First-principles data

Task: estimate the r2SCAN+rVV10 result for Ga$_2$Se$_5$ (space group No. 12).
Answer: shear modulus G 14 GPa and modulus of elasticity in tension 35 GPa

Q: What does r²SCAN give for Pt$_7$Sn (space group No. 225)?
A: The bulk elastic modulus is 244 GPa.

Q: What does HSE give for Cu$_2$Al$_2$Te$_3$S (space group No. 5)?
A: The calculated bandgap energy is 2.06 eV.

Task: estimate the r²SCAN result for the Sc$_3$Ni$_2$Al$_4$ (010) surface (space group No. 63).
Answer: surface energy σ 1.50 J m⁻²

Q: What does HSE give for Zn$_3$Al$_2$Te$_6$ (space group No. 1)?
A: The calculated bandgap energy is 2.26 eV.

Q: What does r2SCAN+rVV10 give for Pr$_2$SeS$_2$ (space group No. 164)?
A: The equilibrium crystal shape (ECS) elongation is 1, the equilibrium crystal shape (ECS) flatness is 1.19, the proportion of the equilibrium particle surface occupied by the dominant facet type is 71 %, the mean specific surface energy of the Wulff polyhedron is 0.63 J m⁻², the E$_f$ of a 5 nm nanoparticle is -2.159 eV atom⁻¹ and the equilibrium morphology sphericity is 0.862.

Task: estimate the r²SCAN result for the (11-20) surface of W2Al (space group P-3m1).
Answer: surface energy σ 2.66 J m⁻²

Task: estimate the HSE result for HfZrS$_6$ (space group No. 6).
Answer: calculated lowest direct bandgap 2.02 eV

Q: What does r²SCAN give for CsGdMgTe$_3$ (space group No. 63)?
A: The shear modulus G is 12 GPa and the modulus of elasticity in tension is 29 GPa.

Task: estimate the HSEsol result for Cd8Zn7BeTe12Se4 (space group P1).
Answer: average volume per atom 28.8 Å3/atom

Task: estimate the r2SCAN+rVV10 result for Ag$_2$CdZn (space group No. 123).
Answer: shear modulus G 32 GPa and modulus of elasticity in tension 88 GPa

Q: What does r²SCAN give for Er$_3$S$_4$ (space group No. 65)?
A: The formation energy per atom is -2.38 eV atom⁻¹.

Task: estimate the HSE result for dipotassium tetraiodozincate (K$_2$ZnI$_4$) (space group No. 11).
Answer: calculated lowest direct bandgap 4.20 eV

Q: What does r²SCAN give for the LiErO$_2$ (011) surface (space group No. 14)?
A: The surface energy σ is 0.98 J m⁻².

Q: What does r²SCAN give for the (20-23) surface of Hf3SnN2 (space group P63/mmc)?
A: The surface energy σ is 1.66 J m⁻².

Q: What does r²SCAN give for the (11-20) surface of Nb5Ga4 (space group P63/mcm)?
A: The surface energy σ is 2.28 J m⁻².

Q: What does r²SCAN give for AgZn$_2$AlS$_4$ (space group No. 121)?
A: The average volume per atom is 20.4 Å3/atom.

Task: estimate the r²SCAN result for CdIn4As4S (space group R3m).
Answer: density ρ 5.37 g/cc, energy relative to the most stable decomposition products 13 meV per atom and cohesive energy 2.97 eV atom⁻¹

Task: estimate the r²SCAN result for Al2Te3 (space group Cc).
Answer: bulk elastic modulus 26 GPa

Task: estimate the HSE result for lead tetraborate (PbB$_4$O$_7$) (space group No. 31).
Answer: calculated lowest direct bandgap 6.29 eV, calculated E$_g$^SOC 5.06 eV, density ρ 5.86 g/cc and energy relative to the most stable decomposition products -35 meV per atom
Experimentally, PbB4O7 (Pmn21) has a density of 5.85 g/cm³.

Q: What does r2SCAN+rVV10 give for the (001) surface of Sc4Bi2O (space group I4/mmm)?
A: The surface energy σ is 0.69 J m⁻².

Q: What does HSE give for Na5GdMo4O16 (space group I41/a)?
A: The calculated lowest direct bandgap is 5.41 eV and the calculated E$_g$^SOC is 5.40 eV.

Task: estimate the r2SCANh result for Ca16MnSn15O48 (space group P-1).
Answer: average volume per atom 12.1 Å3/atom

Task: estimate the DD-r2SCANH with spin-orbit coupling result for CuGaTeSe (space group No. 9).
Answer: calculated bandgap energy 1.08 eV
In the lab, CuGaTeSe (I-42d) shows a band gap of 1.5 eV (film, optical transmittance and reflectance).

Task: estimate the r²SCAN result for Sc$_2$SiTe (space group No. 194).
Answer: formation energy per atom -1.09 eV atom⁻¹

Task: estimate the r²SCAN result for the BaAu$_2$Ga$_2$ (102) surface (space group No. 62).
Answer: surface energy σ 0.74 J m⁻²

Task: estimate the r²SCAN result for the (10-11) surface of HfZrN (space group P3m1).
Answer: surface energy σ 1.66 J m⁻²

Task: estimate the HSE06, as a correction to r2SCAN+rVV10 result for the (112) face of sodium ferrate(IV) (Na$_4$FeO$_4$) (space group No. 2) (remark: about 1.1 eV less on a face of like energy).
Answer: HSE06 ionization potential 5.09 eV and electron affinity χ of the lowest-energy surface calculated with HSE06 2.58 eV

Q: What does r²SCAN give for AcAu$_4$Zn$_6$ (space group No. 187)?
A: The formation energy per atom is -0.42 eV atom⁻¹.

Task: estimate the GGA-PBEsol result for Zr5Sn3C (space group P63/mcm).
Answer: surface energy of the most stable facet and termination 1.51 J m⁻² and WF of the most easily formed facet in its most stable termination 4.32 eV

Q: What does an optimally tuned hybrid (PBE-based) give for Cs$_2$SnAs$_2$ (space group No. 72)?
A: The tuned short-range exact-exchange mixing parameter is 24.9 % and the spread of the Wannier function used for tuning is 3.84 Å².

Task: estimate the r²SCAN result for ZrTiAg (space group No. 129).
Answer: shear modulus G 41 GPa and modulus of elasticity in tension 109 GPa